Calculated properties

Within SevenNet-l3i5 (machine-learned potential), rhombohedral BiRuTi<sub>2</sub>O<sub>6</sub> (R3, no. 146) (remark: without LO-TO splitting) is found to have a highest optical phonon frequency at Γ of 561 1/cm.
trigonal In<sub>6</sub>PAs<sub>5</sub> (P3m1, no. 156) (under biaxial strain of +2.4% in the (0001) plane) was studied in PET-OMAD-S (machine-learned potential) (remark: without LO-TO splitting), where its highest optical phonon frequency at Γ equals 304 1/cm.
Within PET-MAD-S 1.6 (machine-learned potential), orthorhombic BiGaS<sub>2</sub>Te (Imm2, no. 44) (remark: without LO-TO splitting) is found to have a highest optical phonon frequency at Γ of 373 1/cm.
Within PET-MAD-S 1.6 (machine-learned potential), hexagonal AgIn (P-6m2, no. 187) (+2.25% uniaxial deformation along [11-20], cell otherwise fixed) (remark: without LO-TO splitting) is found to have a highest optical phonon frequency at Γ of 138 1/cm.
Sr2HfSnO6 (Fm-3m) was studied in MACE-MPA-0 (machine-learned potential) (remark: without LO-TO splitting), where its highest optical phonon frequency at Γ equals 789 1/cm.
hcp Cu was studied in PBEsol (remark: without LO-TO splitting), where its highest optical phonon frequency at Γ equals 260 1/cm.
ilmenite-type ZnSiO<sub>3</sub> was studied in PBEsol (remark: without LO-TO splitting), where its highest optical phonon frequency at Γ equals 767 1/cm.
Within GFN1-xTB (tight binding), orthorhombic ordered Si<sub>0.5</sub>Sn<sub>0.5</sub> (Imm2, no. 44) (remark: without LO-TO splitting) is found to have a highest optical phonon frequency at Γ of 452 1/cm.
Within MACE-MPA-0 (machine-learned potential), trigonal Ga<sub>2</sub>AlBN<sub>2</sub>As<sub>2</sub> (P3m1, no. 156) (remark: without LO-TO splitting) is found to have a highest optical phonon frequency at Γ of 581 1/cm.
Within PBE, Ir2Pd (I4/mmm) (-4.5% uniaxial strain along [001], other dimensions held) (remark: without LO-TO splitting) is found to have a highest optical phonon frequency at Γ of 220 1/cm.
Within PET-OMat-S (machine-learned potential), orthorhombic ordered AlP<sub>0.75</sub>As<sub>0.25</sub> (Amm2, no. 38) (-3.6% biaxial strain parallel to (001), zero out-of-plane strain) (remark: without LO-TO splitting) is found to have a highest optical phonon frequency at Γ of 459 1/cm.
Within SevenNet-0 (machine-learned potential), tetragonal SrFe<sub>2</sub>Bi<sub>2</sub> (I4/mmm, no. 139) (remark: without LO-TO splitting) is found to have a highest optical phonon frequency at Γ of 168 1/cm.
HfTa2Nb3C6 (Cm) was studied in PET-MAD-S 1.6 (machine-learned potential) (remark: without LO-TO splitting), where its highest optical phonon frequency at Γ equals 647 1/cm.
hexagonal Ni<sub>6</sub>AlSn<sub>2</sub> (P-62m, no. 189) was studied in PBE (remark: without LO-TO splitting), where its highest optical phonon frequency at Γ equals 361 1/cm.
Within PBEsol, trigonal ordered Na<sub>0.75</sub>Li<sub>0.25</sub>S (P-3m1, no. 164) (remark: without LO-TO splitting) is found to have a highest optical phonon frequency at Γ of 430 1/cm.
Within SevenNet-0 (machine-learned potential), tetragonal Ru<sub>2</sub>PtCuAl<sub>2</sub> (P4/mmm, no. 123) (remark: without LO-TO splitting) is found to have a highest optical phonon frequency at Γ of 370 1/cm.
delta-NbN was studied in LAK (remark: without LO-TO splitting), where its highest optical phonon frequency at Γ equals 375 1/cm.
trigonal ordered MoSe<sub>1.5</sub>Te<sub>0.5</sub> (P3m1, no. 156) was studied in PBE+D3(BJ) (remark: without LO-TO splitting), where its highest optical phonon frequency at Γ equals 343 1/cm.
Within PBEsol, rock-salt PbTe (+2.4% axial strain in the [001] direction) (remark: without LO-TO splitting) is found to have a highest optical phonon frequency at Γ of 46 1/cm. Measurements on unstrained PbTe (rock salt, Fm-3m) find a highest zone-centre phonon of 18 cm⁻¹ (5 K, optical spectroscopy).
rhombohedral NbRu<sub>3</sub>O<sub>8</sub> (R-3, no. 148) was studied in MACE-MPA-0 (machine-learned potential) (remark: without LO-TO splitting), where its highest optical phonon frequency at Γ equals 598 1/cm.
rhombohedral SrSc<sub>2</sub>SnO<sub>6</sub> (R32, no. 155) was studied in PBEsol (remark: without LO-TO splitting), where its highest optical phonon frequency at Γ equals 726 1/cm.
cubic SrSe (Fm-3m, no. 225) (at the lattice parameters of CaSe) was studied in PBE (remark: without LO-TO splitting), where its highest optical phonon frequency at Γ equals 179 1/cm. Measurements on unstrained SrSe (Fm-3m) find a zone-centre TO phonon of 141 cm⁻¹.
Within EAM (force field), CuAl5 (P-3m1) (remark: without LO-TO splitting) is found to have a highest optical phonon frequency at Γ of 283 1/cm.
Within PBEsol, MoTiN2 (P-6m2) (remark: without LO-TO splitting) is found to have a highest optical phonon frequency at Γ of 615 1/cm.
Within PBEsol, cubic CsRbAgInCl<sub>6</sub> (F-43m, no. 216) (remark: without LO-TO splitting) is found to have a highest optical phonon frequency at Γ of 292 1/cm.
Within PET-MAD-S 1.6 (machine-learned potential), tetragonal RhPtAl<sub>2</sub> (P4/mmm, no. 123) (under biaxial strain of -1.5% in the (001) plane) (remark: without LO-TO splitting) is found to have a highest optical phonon frequency at Γ of 390 1/cm.
orthorhombic ordered Si<sub>0.25</sub>Ge<sub>0.75</sub> (Cmcm, no. 63) was studied in PET-OMat-S (machine-learned potential) (remark: without LO-TO splitting), where its highest optical phonon frequency at Γ equals 380 1/cm.
Within PET-OMat-S (machine-learned potential), rhombohedral W<sub>3</sub>CP<sub>2</sub> (R32, no. 155) (remark: without LO-TO splitting) is found to have a highest optical phonon frequency at Γ of 471 1/cm.
Within vdW-DF-cx, hexagonal GaBNSb (P-6m2, no. 187) (at the lattice parameters of AlBNSb) (remark: without LO-TO splitting) is found to have a highest optical phonon frequency at Γ of 912 1/cm.
Within r2SCAN, rock-salt NbC (Fm-3m, no. 225) (remark: without LO-TO splitting) is found to have a highest optical phonon frequency at Γ of 513 1/cm. Experimentally, it has a zone-centre TO phonon of 17 THz (zone-centre optical mode, TO and LO not distinguished).
Within PET-MAD-S 1.6 (machine-learned potential), EuGe2-type BaSi<sub>2</sub> (-4.5% biaxial strain parallel to (0001), zero out-of-plane strain) (remark: without LO-TO splitting) is found to have a highest optical phonon frequency at Γ of 500 1/cm. Experimentally, BaSi2 (orthorhombic, Pnma) has a highest zone-centre phonon of 486 cm⁻¹ (film, Raman microscopy).
Within PBEsol, B1 ScN (under biaxial strain of +2.4% in the (001) plane) (remark: without LO-TO splitting) is found to have a highest optical phonon frequency at Γ of 349 1/cm. As measured, ScN (Fm-3m) has a highest zone-centre phonon of 340.7 cm⁻¹ (film, spectroscopic ellipsometry).